With GGA-PBE, we obtain for NiPdGe in P-62m an electronic density of states near the Fermi level (within about 0.2 eV) of 0.317 states/eV per atom.
With PET-MAD-S 1.6+D3(BJ) (machine-learned potential), we obtain for Ga2AlSb3 in Imm2 (external pressure of 6 GPa) a cell volume per atom of 26 Å^3/atom.
With r²SCAN, we obtain for Cd2Zn4S3Te3 in Cm ((001) biaxial strain, ε = +2%) a lattice parameter along the a axis of 14.12 Å, a b-axis length of 4.264 Å, a cell length c of 11.57 Å, a D_calc of 5.099 g cm⁻³, a mean distance to the closest neighbouring atom of 2.472 Å and a distance from tellurium to the closest atom in its first coordination shell of 2.608 Å.
With r²SCAN, we obtain for GaSc5N6 in P-6m2 ([0001] axis strained uniaxially by -1.5%) a CBM effective mass of 0.55 m_0.
Calculations on SnBi2P2I2 in R3m with DFT-LDA yield a ΔHf of -0.1 eV atom⁻¹.
Calculations on Nb4InC3 in P6_3/mmc ([0001] axis strained uniaxially by -0.8%) with GGA-PBEsol yield an average Poisson strain of 0.180 %.
Calculations on GeSi3C3Sn in P3m1 (-1.2% biaxial strain in the (11-20) plane) with PET-OMat-S (machine-learned potential) yield a strain energy of 3.608 meV/atom and an average in-plane stress (tensile positive) of -3.491 GPa.
Calculations on FeB-type hafnium monosilicide ([100] axis strained uniaxially by +1%) with rev-vdW-DF2 yield a cell volume per atom of 17 Å^3/atom. In the lab, unstrained HfSi (Pnma) shows a volume of 16.97 Å³/atom (diffraction).
Calculations on ScTiSO6 in P312 with MACE-MPA-0 (machine-learned potential) yield a bulk modulus B of 164 GPa.
With GGA-PBEsol, we obtain for Ga4SbAs3 in P-43m (keeping the In4SbAs3 lattice) (remark: doubtful: the k-mesh, or the interpolation on it, may be too coarse) a Voigt–Reuss–Hill shear modulus of 24.18 GPa, an E_VRH of 51.21 GPa, an elastic modulus C11 of 46.02 GPa, an elastic modulus C12 of 6.03 GPa, an elastic modulus C44 of 27.45 GPa and a polycrystalline Poisson's ratio ν (Hill average) of 0.059.
Calculations on PtZnAl4 in I422 ([001] axis strained uniaxially by +0.8%) with PET-OMAD-S (machine-learned potential) yield a cell volume per atom of 16 Å^3/atom.
With DFT-LDA, we obtain for In2VCS in P-6m2 (remark: doubtful) a ΔHf of 0.2 eV atom⁻¹.
With TPSS, we obtain for α-Ti in P63/mmc (remark: doubtful: it includes the strain energy of another functional's geometry) an energy relative to fcc of -56.27 meV/atom.
With GGA-PBEsol, we obtain for cubic titanium disulfide (ε_biax = +1.5% in the (001) plane, all other strains zero) a strain energy of 1.955 meV/atom and an average in-plane stress (tensile positive) of 1.704 GPa.
With GGA-PBE, we obtain for La2CdTe4 in I-42d a ΔHf of -1.2 eV atom⁻¹.
With MACE-MPA-0 (machine-learned potential), we obtain for ZrSi5C5Sn in Cm (remark: without LO-TO splitting) a highest-frequency Γ mode without LO–TO splitting of 766 cm^-1.
With optB88-vdW, we obtain for Si3Ge7 in Cm a cell volume per atom of 23 Å^3/atom.
Calculations on AgInSn in I4mm with GGA-PBEsol yield a lattice parameter along the a axis of 3.255 Å, a cell length c of 12.62 Å, a D_calc of 8.483 g cm⁻³ and a mean distance to the closest neighbouring atom of 2.995 Å.
With GFN1-xTB (tight binding), we obtain for hexagonal-diamond germanium ((10-10) biaxial strain, ε = +2.4%) a calculated E_gap of 0.0 eV.
Calculations on TiVN2 in Pmm2 (ε_biax = +2% in the (010) plane, all other strains zero) with PET-MAD-S 1.6 (machine-learned potential) yield a strain energy of 16.01 meV/atom and an average in-plane stress (tensile positive) of 14.04 GPa.
With GGA-PBE, we obtain for Ta5Al2C3 in R-3m (external pressure of 16 GPa) a cell volume per atom of 13 Å^3/atom.
Calculations on Sc2GeSnO7 in Cm with GGA-PBE yield a CBM effective mass of 0.52 m_0.
With vdW-DF-cx, we obtain for ZnS in P3m1 (remark: doubtful: it includes the strain energy of another functional's geometry) a ΔHf of -0.8 eV atom⁻¹. Experiment gives ZnS (F-43m) a formation enthalpy of -205.98 kJ/mol (298 K, more stable of two crystalline forms).
Calculations on MnVO3 in R-3 (external pressure of 6 GPa) with PBEsol+U yield a magnetic moment of 0.8 μB/atom.
With r²SCAN, we obtain for Ta3NiSi4 in Pm a cell volume per atom of 15 Å^3/atom.
Calculations on Al8Se7S in Pm with r2SCAN+D3(BJ) yield a calculated E_gap of 1.5 eV.
With PBE+D3(BJ), we obtain for chalcostibite CuSbS2 in Pnma (+1.6% biaxial strain in the (001) plane, other dimensions held) a calculated E_gap of 0.6 eV. As measured, unstrained CuSbS2 (Pnma) has a band gap of 1.5 eV.
With HSE, we obtain for ZrMoS4 in P2/m a calculated E_gap of 0.0 eV.
Calculations on HfTa2C3 in P-3m1 with rev-vdW-DF2 yield an electronic density of states near the Fermi level (within about 0.2 eV) of 0.267 states/eV per atom.
Calculations on MnPt5Ni6 in P4/mmm with GGA-PBEsol yield a ΔHf of -0.1 eV atom⁻¹.
Calculations on zinc germanium nitride (ZnGeN2) in P-6m2 with PBE+D3(BJ) yield a ΔHf of 0.7 eV atom⁻¹.
With GGA-PBEsol, we obtain for an ultrathin sheet of VSnSe4 (+2% uniaxial strain along the shortest lattice vector, other dimensions fixed) a mean distance to the closest neighbouring atom of 2.527 Å, a thickness excluding van der Waals radii of 3.095 Å, a distance from selenium to the closest atom in its first coordination shell of 2.469 Å and a d_max from Se to its first coordination shell of 2.719 Å.